Computed values

Task: estimate the rigid-ion Morse (force field) result for orthorhombic ZrSnO4 (Cmmm) (-3% biaxial strain in the (010) plane).
Answer: mean atomic volume 11.8 Å3/atom

Q: What does PBEsol give for RhAl5 (Amm2) (+3% uniaxial strain along [010])?
A: The longest center-to-vertex distance in the Al coordination polyhedron is 3.052 Å and the avg. transverse strain ε_T is -0.657 %.

Task: estimate the HSE03 result for Ba2RuTaO6 (P4/mmm).
Answer: largest on-site spin moment 0.822 Bohr magnetons

Q: What does PBEsol give for a 2D sheet of HfW2S3Se3 (+1.5% biaxial strain in its plane) (remark: doubtful)?
A: The E_vac − E_CBM is 5.43 eV.

Q: What does r²SCAN+rVV10 give for trigonal SnSSe (P-3m1) (+0.5% biaxial strain in the (0001) plane) (remark: doubtful)?
A: The harmonic average of the effective mass of holes over crystal directions is 0.585 mₑ.

Task: estimate the PBE result for Na3VAs2Cl2 (Fmm2).
Answer: formation energy -0.71 eV per atom

Task: estimate the PBEsol result for rhombohedral MgTiO3 (magnesium titanate) (R-3) (on the lattice of CdTiO3).
Answer: theoretical direct gap E_g,dir 3.413 eV
Measurements on unstrained MgTiO3 (R-3) find a band gap of 3.7 eV (298 K).

Task: estimate the PBE+D3(BJ) result for Bi3SbTe6 (R3m) (-2% biaxial strain in the (0001) plane).
Answer: ΔE vs. the undeformed cell 5.591 meV per atom and average of the two in-plane principal stresses (tension taken as positive) -1.382 GPa

Q: What does PBE give for CaRhO2S (P4/mmm)?
A: The average DOS within approximately ±0.2 eV of the Fermi level is 1.014 states/eV per atom.

Task: estimate the HSE06@PBE result for tetragonal AuBS2 (I-42d) (on the lattice of AgBS2).
Answer: theoretical electronic band gap 2.26 eV

Task: estimate the GFN1-xTB (tight binding) result for In2GaN3 (P-3m1) (+2.25% biaxial strain in the (10-10) plane).
Answer: mean atomic volume 13.4 Å3/atom

Task: estimate the PBEsol result for rhombohedral ordered In0.2Ga0.8Sb (R3m) (-0.5% uniaxial strain along [0001]).
Answer: ΔE vs. the undeformed cell 0.232 meV per atom and axial stress under uniaxial loading (tensile positive) -0.423 GPa

Task: estimate the rev-vdW-DF2 result for Sc2Ge2O5 (P-3m1).
Answer: theoretical electronic band gap 1.01 eV

Task: estimate the SevenNet-0 (machine-learned potential) result for monoclinic Ga2Al2N3As (Cm).
Answer: formation energy -0.43 eV per atom

Task: estimate the PBE+D3(BJ) result for hexagonal ordered GaSe0.5S0.5 (P-6m2) (-2.4% uniaxial strain along [11-20]).
Answer: ΔE vs. the undeformed cell 4.232 meV per atom and axial stress under uniaxial loading (tensile positive) -2.371 GPa

Q: What does PET-OMAD-S (machine-learned potential) give for W2MoSe9 (Cmmm)?
A: The min. optical phonon freq. at Γ (imag. as negative) is -103.1 cm-1.

Q: What does PBEsol give for cubic KSbO3 (potassium metaantimonate) (Pm-3m) (at 2 GPa)?
A: The mass per unit volume is 5.575 g/cm³, the average distance from each atom to its closest neighbor is 2.145 Å and the ⟨d_NN⟩ (Sb site, 6-fold coordination) is 1.981 Å.

Task: estimate the r²SCAN result for cubic Pb2MgWO6 (lead magnesium tungstate) (Fm-3m).
Answer: mean atomic volume 12.7 Å3/atom
When Pb2MgWO6 (Pnma) is measured, the volume is 12.90 Å³/atom (diffraction).

Q: What does r²SCAN give for a sheet of BN (+3% biaxial strain in its plane) (remark: without LO-TO splitting)?
A: The highest Γ-point phonon frequency is 1202 cm-1.

Q: What does PET-OMat-S (machine-learned potential) give for orthorhombic GdPt2AgZn2 (Imm2)?
A: The B_0 is 113 GPa.

Task: estimate the PBEsol result for beta-tin nitride.
Answer: min. optical phonon freq. at Γ (imag. as negative) 35.21 cm-1

Task: estimate the HSE06@PBE result for bridgmanite (MgSiO3) (Pnma).
Answer: theoretical electronic band gap 7.85 eV
As measured, MgSiO3 (enstatite, Pbca) has a band gap of 8.8 eV (300 K, normal-incidence specular reflectance).

Q: What does CHGNet 0.3.0 (machine-learned potential) give for monoclinic Ti6CN5 (P2/m) (+2.4% biaxial strain in the (001) plane)?
A: The mean atomic volume is 9.9 Å3/atom.

Q: What does r²SCAN+rVV10 give for Pb3Zr2TiO9 (Amm2) (-3% biaxial strain in the (100) plane)?
A: The harmonic average of the effective mass of holes over crystal directions is 0.667 mₑ, the ΔE vs. the undeformed cell is 20.61 meV per atom and the average of the two in-plane principal stresses (tension taken as positive) is -8.645 GPa.